According to PET-MAD-S 1.6 (machine-learned potential), NbS in P-6m2 (biaxial ε∥ = -1%, (10-10) plane) has a cell volume per atom of 16 A^3/atom. Experimentally, unstrained NbS (P-6m2) has a volume of 15.55 Å³/atom (diffraction). According to WC, NiIrCu6 in P4/mmm has a DOS within ~0.2 eV of EF of 0.748 states/eV per atom. According to r2SCAN, VSn in P213 has a cell volume per atom of 18 A^3/atom. According to HSE06, HfSn3S7Se in R3m (-0.8% biaxial strain in the (0001) plane) has a computed min. direct gap of 1.598 eV, a directionally averaged hole effective mass (harmonic mean) of 0.942 mₑ, a strain energy Es of 1.080 meV/atom and an average in-plane stress (σxx + σyy)/2 (tensile > 0) of -0.821 GPa. At the r2SCAN level, AlSr2NbO6 in P4/mmm shows a cell volume per atom of 12 A^3/atom. At the HSE06 level, HfMnC in P-62m (remark: doubtful: it includes the strain energy of another functional's geometry) shows an E_f of 0.1 eV/atom. At the PBEsol level, La5Ge4 in C2/m shows a DOS within ~0.2 eV of EF of 0.782 states/eV per atom. According to PBEsol, Ba4CuAuSi6 in Fmm2 has a cell volume per atom of 25 A^3/atom. According to SevenNet-0 (machine-learned potential), InAl4N2As3 in R3m has an E_f of -0.4 eV/atom. At the TM level, BaAgGa3 in I4mm (remark: doubtful: the cell isn't fully relaxed) shows a cell volume per atom of 22 A^3/atom. According to HSE06+D3(BJ), PI5 in P4/nmm has a computed band gap of 0.0 eV. At the AM05 level, NaCl-type NpP shows a net magnetization of 1.7 μB per atom. According to r2SCAN, PdGe2 in Cmce (+1.5% [001] uniaxial strain) has an a-axis length of 11.56 angstrom, a b of 5.975 angstrom, a unit cell dimension c of 6.071 angstrom, a crystal density of 7.973 g cm⁻³, a mean nearest-neighbour (NN) spacing of 2.586 angstrom and a shortest bond length from Ge to its first coordination sphere of 2.554 angstrom. At the HSEsol level, VSn2PtSe8 in P3m1 (+0.8% [0001] uniaxial strain) shows a computed band gap of 0.0 eV. At the PBEsol level, La2MnZnAs2S2 in P-4m2 shows a largest on-site spin moment of 3.677 μ_B. According to r2SCAN, GaAl2P3 in P3m1 has an a-axis length of 3.865 angstrom, a unit cell dimension c of 9.464 angstrom, a crystal density of 2.938 g cm⁻³, a mean nearest-neighbour (NN) spacing of 2.365 angstrom, a shortest bond length from P to its first coordination sphere of 2.365 angstrom and a longest P–X distance (X = first-shell neighbor) of 2.371 angstrom.